First-principles data

Hf3NiGa2Al3 [P-62m, no. 189] | DFT (r2SCAN) (remark: metallic, and in good metals electrons carry most of the heat) | Pugh ratio (K/G) 1.60 | longitudinal sound velocity 5.24 km/s | shear sound velocity 3.06 km/s | mean sound velocity vm 3.39 km/s | Debye temperature θD 397 K | lower limit of lattice thermal conductivity 0.98 W/m-K
CaY2IrO6 [P21/c, no. 14] | DFT (r2SCAN) | critical temperature for antiferromagnetic order 1.9 K | magnetic transition temperature from mean-field theory (MFT) 6.0 K | paramagnetic Curie temperature θp -4.1 K | magnon bandwidth 4.4 meV | maximum magnon propagation speed 2.4 km/s
V6PtGa5 [Immm, no. 71] | DFT (r2SCAN) | ρλ along the worst axis 25.7 ×10⁻¹⁶ Ω m²
Li4CaP2 [R-3m, no. 166] | DFT (r2SCAN) | calculated VBM–CBM gap 1.48 eV
BaAgAl2Sn [I4mm, no. 107] | DFT (r2SCAN) | NN Ag–Al separation 2.64 angstrom | NN Al–Sn separation 2.87 angstrom | NN Ba–Sn separation 3.50 angstrom
LiBaAs [P-6m2, no. 187] | r²SCAN+rVV10 shifted to the HSE06 gap | calculated absorption edge offset above Eg 0.02 eV | lowest photon energy with direct absorption coefficient α_dir ≥ 10 μm⁻¹ 2.17 eV | α_direct at λ = 589 nm 5.9 per μm | ideal solar conversion efficiency of a 0.5 micron thick PV cell without phonon-assisted absorption 31.8 %
YHfRu2 [P4/mmm] | DFT (r2SCAN) | reflectivity for light of wavelength 450 nm 40 % | reflectivity for light of wavelength 550 nm 47 % | reflectivity for light of wavelength 633 nm 53 % | reflectivity for light of wavelength 650 nm 54 %
KAgHfS3 [P21/m, no. 11] | DFT (r2SCAN) | me* along b 0.39 mₑ | electron m* at 7° relative to the a axis 1.4 mₑ | electron effective mass at 7° from the normal to the ab plane 8.7 mₑ
Pu2Pt4GaSi3 [P-4m2, no. 115] | DFT (r2SCAN) | electronic density of states at the Fermi level N(EF) 0.70 per eV per atom
PdAu5Bi4 [I4, no. 79] | DFT (r2SCAN) | rigidity modulus 14.0 GPa | tensile modulus 39.7 GPa | Poisson ratio 0.42 | density 14 g/cm³ | B 84.0 GPa | AU 4.8
TiOF2 (titanium oxydifluoride) [C2221, no. 20] | hybrid DFT (HSE06) | calculated VBM–CBM gap 5.04 eV [experiment: TiOF2 (cubic, Pm-3m): band gap = 2.97 eV (powder, UV-Vis diffuse reflectance)]
CsThSe2 [P63/mmc] | r²SCAN+rVV10 | atomic volume 33.1 Å^3/atom
ReNClF5 [P21/m, no. 11] | r²SCAN+SOC | valence-band spin-splitting energy 0.00 meV | VB spin-splitting coefficient α 0.00 eV Å | conduction-electron spin splitting 0.00 meV | conduction band spin splitting parameter αc 0.00 eV Å
RbCdSbI6 [P312, no. 149] | r²SCAN+rVV10 | average Rb Bader charge 0.83 e | average Cd Bader charge 0.92 e | average Sb Bader charge 1.09 e | average I Bader charge -0.47 e
CaYAgTe2Se [Cmcm, no. 63] | r²SCAN+rVV10 | conduction-band density-of-states effective mass 0.73 mₑ | 300 K effective density of conduction-band states NC 1.6e+19 cm⁻³ | splitting between the lowest and second-lowest conduction bands 0.17 eV | hole effective mass mp* 0.59 mₑ | hole density-of-states effective mass 0.58 mₑ | VB effective density of states at 300 K 1.1e+19 cm⁻³
(H3O)NO3·2H2O [P212121, no. 19] | r²SCAN+rVV10 | atomic volume 7.9 Å^3/atom [experiment: volume = 8.54 Å³/atom (diffraction)]
Ti4GeC2Se [P-6m2] | DFT (r2SCAN) | elastic tensor component C11 310 GPa | elastic tensor component C12 91.0 GPa | elastic tensor component C13 91.2 GPa | elastic tensor component C33 326 GPa | elastic tensor component C44 133 GPa
ScZrCoRu [P4mm, no. 99] | DFT (r2SCAN) | ρλ along the worst axis 17.4 ×10⁻¹⁶ Ω m² | transport spin polarisation -4 %
As2Se3 (arsenic selenide) [P21/m, no. 11] | r²SCAN+rVV10 | hole density-of-states effective mass 1.9 mₑ | VB effective density of states at 300 K 6.8e+19 cm⁻³ | VB1–VB2 splitting 0.00 eV
NaLaZr2O6 [Imm2, no. 44] | DFT (r2SCAN) | calculated VBM–CBM gap 4.29 eV
Mg2Nb2Ir3 [R-3m, no. 166], 193Ir Mössbauer spectrum | DFT (r2SCAN) | mean isomer shift δ with respect to metallic iridium 1.30 mm/s
Zr2InGa2 [P4/mbm, no. 127] | DFT (r2SCAN) | elastic tensor component C11 187 GPa | elastic tensor component C12 83.3 GPa | elastic tensor component C13 78.3 GPa | elastic tensor component C33 178 GPa | elastic tensor component C44 102 GPa | elastic tensor component C66 75.9 GPa
Ca3Ag2Al9 [Immm, no. 71] | DFT (r2SCAN) | Bader volume averaged over Ca sites 14.0 Å^3 | Bader volume averaged over Ag sites 25.4 Å^3 | Bader volume averaged over Al sites 20.8 Å^3
Y4Au2In5 [P2/m] | DFT (r2SCAN) | ħω_p 4.04 eV | rms Fermi velocity ⟨v_F²⟩^(1/2) 5.37 ×10⁵ m/s | resistivity–mean free path product (ρλ) 16.9 ×10⁻¹⁶ Ω m² | plasma frequency along the direction where it is lowest 3.15 eV | highest plasma frequency ωp in any direction 5.20 eV | electrical resistivity times electron mean free path (ρ·λ) for transport along the best axis 10.3 ×10⁻¹⁶ Ω m²